Computed values

LDA predicts that Sb₂S₃ (R3̄m, No. 166) has a lowest ω_opt(Γ) (< 0 if imaginary) of 63.64 cm⁻¹.

PBEsol predicts that CuAuBrI (Pmm2, No. 25) has a volumetric mass density of 7.179 g/cm3, a mean nearest-neighbor separation of 2.544 Å, an a-axis lattice constant of 4.204 Å, a b of 4.255 Å, a lattice parameter c of 6.042 Å and an average Br-site bond length (4 nearest neighbors) of 2.583 Å.

PBEsol+D3(BJ) predicts that K₄SnS₄ (potassium tin sulfide) (P4̄3m, No. 215) (+1.5% biaxial strain in the (001) plane) (remark: doubtful) has a harmonic mean of the directional hole effective masses of 5.657 m0.

PBEsol gives Pb2ZrSnO6 (Pmm2) a harmonic mean of the directional hole effective masses of 0.630 m0.

PBE predicts that Mo₂C (molybdenum carbide) (Fd3̄m, No. 227) has a near-Fermi-level density of states (DOS, window half-width ≈ 0.4 eV) of 0.550 states/eV per atom.

PBE+D3(BJ) gives VPtSSe3 (Pm) an a-axis lattice constant of 5.495 Å, a b of 3.556 Å, a lattice parameter c of 5.877 Å, a volumetric mass density of 7.450 g/cm3, a mean nearest-neighbor separation of 2.424 Å and a lattice angle β of the conventional cell of 91.64 degrees.

rev-vdW-DF2 gives Na2TaBiO6 (Fm-3m) (at 12 GPa) a calculated energy band gap of 1.50 eV.

PBEsol gives ErSi₂ (erbium silicide) (P6/mmm, No. 191) (-3% biaxial strain in the (0001) plane) (remark: doubtful) a magnetization M of 0.76 μ_B/atom.

PBE gives SrPbRu₂O₆ (strontium lead ruthenium oxide) (Pmn2₁, No. 31) (remark: doubtful) a largest single-site spin moment (m_max) of 0.981 μ_B.

r2SCAN gives TiRuO3 (R3c) (-3% biaxial strain in the (0001) plane, other dimensions held) an E(ε) − E(0) of 30.29 meV atom⁻¹ and an average in-plane stress (tensile positive) of -16.24 GPa.

PBEsol predicts that Sr₂TiMnO₆ (strontium titanium manganese oxide) (P4/mmm, No. 123) (-0.8% biaxial strain in the (001) plane) (remark: not the ground state; doubtful) has a near-Fermi-level density of states (DOS, window half-width ≈ 0.2 eV) of 0.073 states/eV per atom and a spin polarization near EF of 98.88 %.

optB88-vdW gives CrSi2 (P6422) (+2.4% uniaxial strain along [0001], other dimensions held) a conduction-band effective mass of 0.87 m0. As measured, unstrained CrSi2 (C40, P6222) has an electron mass of 7 m_e (density-of-states, approximate).

MACE-MPA-0 (machine-learned potential) predicts that Cd₄Hg₂STe₅ (P3m1, No. 156) (+1% uniaxial strain along [0001]) has a cell volume per atom of 35.4 A^3/atom.

GW (G0W0@PBE) predicts that rock-salt KCl (Fm-3m) has a calculated energy band gap of 7.90 eV. Experiment gives it a band gap of 8.1 eV (threshold of recombination-luminescence excitation).

PBE predicts that KBBF (KBe2BO3F2) (R32) (-0.75% biaxial strain in the (0001) plane) has a low-frequency dielectric constant of 5.6.

LDA gives In2Te3 (Imm2) a cell volume per atom of 34.3 A^3/atom. When In2Te3 (F-43m) is measured, the volume is 35.18 Å³/atom (diffraction).